Computed values

Mg2CdZn2Te5 (space group R3m)
functional: PET-MAD-S 1.6 (machine-learned potential)
remark: without LO-TO splitting
highest-frequency Γ mode without LO–TO splitting: 294 cm⁻¹

Sr2MgZn (space group P4/mmm), +3.38% shear strain between [100] and [001]
functional: PBEsol
remark: without LO-TO splitting
highest-frequency Γ mode without LO–TO splitting: 172 cm⁻¹

HgZn4Se2Te3 (space group R3m)
functional: PBEsol
remark: without LO-TO splitting
highest-frequency Γ mode without LO–TO splitting: 215 cm⁻¹

NbNi3Al4 (space group Pm)
functional: MACE-MPA-0 (machine-learned potential)
remark: without LO-TO splitting
highest-frequency Γ mode without LO–TO splitting: 383 cm⁻¹

MnV3P2 (space group I4mm)
functional: PET-OMat-S (machine-learned potential)
remark: without LO-TO splitting
highest-frequency Γ mode without LO–TO splitting: 420 cm⁻¹

Ca6InGaO2 (space group Fm-3m)
functional: vdW-DF-C09
remark: without LO-TO splitting
highest-frequency Γ mode without LO–TO splitting: 341 cm⁻¹

Zn2GeO4 (space group I-42m), constrained to the Zn2SiO4 lattice
functional: PBEsol
remark: without LO-TO splitting
highest-frequency Γ mode without LO–TO splitting: 748 cm⁻¹
observed: unstrained Zn2GeO4 (R-3): highest zone-centre phonon 802 cm⁻¹ (micro-Raman)

In5P4As (space group I-4)
functional: GFN1-xTB (tight binding)
remark: without LO-TO splitting
highest-frequency Γ mode without LO–TO splitting: 348 cm⁻¹